With hybrid DFT (HSE06), we obtain for orthorhombic Cu2SiO3 [Imm2] (remark: doubtful) a calculated smallest direct gap of 1.450 eV.

With r2SCAN50, we obtain for monoclinic K2Na2SnO4 [C2/m] (lattice fixed to that of K2Na2PbO4) a calculated smallest direct gap of 5.729 eV.

With HSE03, we obtain for InAlBSb3 [Pmn21] a calculated smallest direct gap of 0.571 eV.

With hybrid DFT (HSE06), we obtain for monoclinic Cs2CaZn2Se3S [Cm] a calculated smallest direct gap of 2.950 eV.

With sX-LDA, we obtain for rhombohedral SnBi2S2Te2 [R3m] (remark: doubtful: the gap is so narrow that the bands may be crossed or inverted) a calculated smallest direct gap of 0.210 eV.

Calculations on orthorhombic Cu2ZnGeS2Se2 [Fmm2] with B3LYP yield a calculated smallest direct gap of 1.272 eV. As measured, Cu2ZnGeS2Se2 (alloy, I-4) has a band gap of 1.69 eV (film, external quantum efficiency edge).

With evGW0@r2SCAN, we obtain for trigonal Be2Zn4S5Se [P3m1] a calculated smallest direct gap of 3.586 eV.

Calculations on Al2SSe2 [I41md] (on the lattice of Ga2SSe2) with hybrid DFT (HSE06) yield a calculated smallest direct gap of 3.628 eV.

Calculations on Li3Sb [Fm-3m] (+3.6% shear strain between [110] and [001]) with RS-DDH yield a calculated smallest direct gap of 2.858 eV. Measurements on Li3Sb (Fm-3m) find a smallest direct gap of 3.1 eV (film, optical).

With HISS, we obtain for delafossite YCuO2 [R-3m] (uniaxial strain ∥ [11-20]: +2%, transverse dimensions constant) a calculated smallest direct gap of 4.599 eV.

Calculations on rhombohedral Sr2BiCl [R-3m] with hybrid DFT (HSE06) yield a calculated smallest direct gap of 1.130 eV.

Calculations on tetragonal ordered Mg0.5Zn0.5Te [P-4m2] with r2SCAN+D4 yield a calculated smallest direct gap of 2.282 eV.

Calculations on hexagonal AgAuAl2O4 [P-6m2] (ε_[0001] = +3%, uniaxial) with TASK yield a calculated smallest direct gap of 2.578 eV.

Calculations on LiCd2AlS4 [I-42m] with DD-RSH-CAM yield a calculated smallest direct gap of 4.104 eV.

With hybrid DFT (HSE06), we obtain for orthorhombic CsAuS [Cmcm] a calculated smallest direct gap of 2.999 eV.

With HSE03, we obtain for rhombohedral ordered AlAs0.2Sb0.8 [R3m] (-0.8% (0001) biaxial strain) a calculated smallest direct gap of 0.947 eV.

With B3LYP+SOC, we obtain for In6AlAs7 [R3m] a calculated smallest direct gap of 0.594 eV.

With hybrid DFT (HSE06), we obtain for tetragonal LiCdPS4 [I-4] a calculated smallest direct gap of 4.326 eV.

Calculations on orthorhombic perovskite KNbO3 (+1.6% (010) biaxial strain) with DD-r2SCANH yield a calculated smallest direct gap of 4.994 eV.

With hybrid DFT (HSE06), we obtain for pyrite-type MgO2 a calculated smallest direct gap of 6.297 eV. As measured, MgO2 (Pa-3) has an optical gap of 4.41 eV (nanostructure, UV-Vis absorption).

With hybrid DFT (HSE06), we obtain for monoclinic Ge2TeSe4S2 [C2] (uniaxial strain ∥ [010]: -3%, transverse dimensions constant) (remark: doubtful) a calculated smallest direct gap of 1.037 eV.

Calculations on monoclinic TeO2 [C2] with DFT (r2SCAN) (remark: doubtful: it relaxed to a cell whose proportions differ from the given one's by over 8%) yield a calculated smallest direct gap of 3.611 eV. Experimentally, TeO2 (alpha-TeO2 (paratellurite), P41212) has a smallest direct gap of 3.79 eV (powder, diffuse reflectance spectroscopy).

With hybrid DFT (HSE06), we obtain for beta-HgS [F-43m] (ε_[001] = -1%, uniaxial) a calculated smallest direct gap of 0.389 eV, an energy relative to the unstrained cell of 0.420 meV/atom and a uniaxial stress, positive in tension of -0.454 GPa. As measured, HgS (F-43m) has an optical gap of 0.54 eV (film, absorption edge from transmission and reflection).

With DD-RSH-CAM, we obtain for rhombohedral Na2SnTeO6 [R3] (ε_[0001] = +1%, uniaxial) a calculated smallest direct gap of 6.650 eV.

With DFT (LDA), we obtain for monoclinic ScSbSe3 [P2_1/m] a calculated smallest direct gap of 0.688 eV.

With DFT (LDA), we obtain for orthorhombic La2O3 [Pbcn] a calculated smallest direct gap of 3.795 eV. In the lab, La2O3 (C-form, Ia-3) shows an optical gap of 5.6 eV (film, onset of strong absorption, UV absorption edge).

Calculations on CsKCd2As2 [P4mm] (on the lattice of RbKCd2As2) with DFT (r2SCAN) yield a calculated smallest direct gap of 0.729 eV.

Calculations on hexagonal NaCuS [P-6m2] with hybrid DFT (HSE06) yield a calculated smallest direct gap of 1.482 eV.

With hybrid DFT (HSE06), we obtain for tetragonal ScAgTe2 [P-42_1m] a calculated smallest direct gap of 1.090 eV.

With evGW0@r2SCAN, we obtain for trigonal Ga2AlPAs2 [P3m1] (+1.5% (0001) biaxial strain) a calculated smallest direct gap of 2.009 eV.

With TPSSh, we obtain for trigonal LuIn2GaN4 [P3m1] a calculated smallest direct gap of 1.247 eV.

Calculations on chalcopyrite BeSiN2 with r2SCAN50 yield a calculated smallest direct gap of 7.879 eV.